Computed values

1. Fr<sub>3</sub>FeF<sub>6</sub> [Fm-3m, No. 225]: r2SCAN largest local magnetic moment (spin contribution) 4.174 μB
2. skippenite (Bi<sub>2</sub>Se<sub>2</sub>Te), Mo<sub>Bi</sub>, on 1 of 14 sublattice sites: HSE06 calculated largest spacing between adjacent energy levels near the Fermi level 1.075 eV, calculated electronic gap between occupied and empty levels 1.075 eV, total spin moment per cell 3 μB, largest local magnetic moment (spin contribution) 2.335 μB; vs experimental value: undoped Bi2Se2Te (alloy, R-3m): band gap = 0.25 eV (ARPES at 10-80 K)
3. Mg4PdAg2 [R-3m], Pt substituting for Ag, 1 in 8: r2SCAN DOS near E<sub>F</sub> (about ±0.4 eV) 0.319 states/eV per atom
4. HfTi3Ge4 [Pmmm], neutral Hf-on-Ti antisite (next to 8 Ge and 4 Ti), 32-atom cell, from the pure elements: PET-MAD-S 1.6 (machine-learned potential) defect formation energy 0.1 eV
5. LiInS2 [Pna21]: r2SCAN+D3(BJ)-ATM V/N 23 Å³ per atom; vs experimental value: volume = 22.43 Å³/atom (diffraction)
6. ScHf2ZrN4 [P2/m], O substituting for N (next to 3 Hf, 1 Sc and 2 Zr), 1 in 16: r2SCAN a 5.548 Å, unit-cell parameter b 3.204 Å, lattice parameter c 5.560 Å, average distance from the dopant site to its 6 nearest neighbors 2.339 Å, volume change per atom 0.075 %
7. Nb<sub>2</sub>Pt<sub>9</sub>Au [P4/mmm, No. 123], Pt<sub>Nb</sub><sup>×</sup>, 24-atom cell, μ<sub>i</sub> = μ<sub>i</sub>(pure element): PBEsol defect formation energy 3.2 eV
8. CsSiTe<sub>3</sub> [Cc, No. 9], V<sub>Cs</sub><sup>×</sup> (17-fold site), 40-atom cell, μ<sub>i</sub> = μ<sub>i</sub>(pure element): MS-PBEl (remark: doubtful: it includes the strain energy of another functional's geometry) defect formation energy 2.8 eV
9. Mn<sub>2</sub>Ga<sub>5</sub>(100) slab [P4/mbm, No. 127], 8.7 Å thin film: HSE06 work function Φ 4.1 eV
10. cristobalite-type PNO [I2<sub>1</sub>2<sub>1</sub>2<sub>1</sub>, No. 24], Sb<sub>P</sub>, on 1 of 12 sublattice sites: PBE0 (remark: doubtful: the cell isn't fully relaxed) calculated largest spacing between adjacent energy levels near the Fermi level 5.419 eV, calculated electronic gap between occupied and empty levels 5.419 eV
11. InGa<sub>5</sub>P<sub>6</sub> [P2, No. 3]: HSE06 calculated largest spacing between adjacent energy levels near the Fermi level 2.297 eV, calculated electronic gap between occupied and empty levels 2.297 eV
12. Sr2UCu2S5 [C2/m], (010) surface, 3.9 Å film: HSE06 ionization energy 4.9 eV
13. Sc5Al3N8 [P4mm], neutral Sc vacancy (site 3 of 4), 32-atom cell: optB88-vdW (remark: doubtful) total spin moment per cell 0.186 μB, largest local magnetic moment (spin contribution) 0.122 μB
14. Sr<sub>2</sub>NiCu(10-10) slab [P6<sub>3</sub>/mmc, No. 194], 3.6 Å thin film: PBEsol DOS near E<sub>F</sub> (about ±0.2 eV) 0.591 states/eV per atom
15. Fe<sub>2</sub>Co<sub>3</sub>Ni<sub>4</sub> [C2/m, No. 12]: HISS calculated band gap 0.0 eV
16. Sc<sub>5</sub>SiSe<sub>4</sub> [I4/m, No. 87]: LDA formation energy per atom -1.6 eV per atom
17. Mo5WAl8 [Amm2]: PBEsol V/N 15 Å³ per atom
18. SrS<sub>3</sub> (strontium trisulfide) [Aea2, No. 41], (100) facet, 16.9 Å thin film: HSE06 calculated min. direct gap 2.172 eV
19. AlNbO<sub>4</sub> (aluminum orthoniobate) [C2/c, No. 15], (010) facet, 10.1 Å thin film: MACE-MPA-0 (machine-learned potential) surface energy σ 1.1 J m-2
20. Ta<sub>2</sub>W<sub>3</sub>Mo<sub>2</sub> [C2/m, No. 12], N<sub>i</sub><sup>×</sup>, 28-atom cell, μ<sub>i</sub> = μ<sub>i</sub>(pure element): r2SCAN defect formation energy -0.4 eV
21. SrIrNiZn [R3m, No. 160], Ni<sub>i</sub><sup>×</sup>, 32-atom cell, μ<sub>i</sub> = μ<sub>i</sub>(pure element): r2SCAN defect formation energy 1.5 eV
22. Sr<sub>2</sub>Au<sub>2</sub>Bi, (110)-cut slab, slab thickness of about 14 Å, indexed in the ordered cell, Sr atoms nearest the surface replaced with La: PBEsol DOS near E<sub>F</sub> (about ±0.2 eV) 0.492 states/eV per atom
23. RbSO2H [#12]: HSE06 calculated largest spacing between adjacent energy levels near the Fermi level 4.691 eV, calculated electronic gap between occupied and empty levels 4.691 eV
24. Cs<sub>2</sub>AlH<sub>4</sub>F [P4/mmm, No. 123]: r2SCAN formation energy per atom -0.9 eV per atom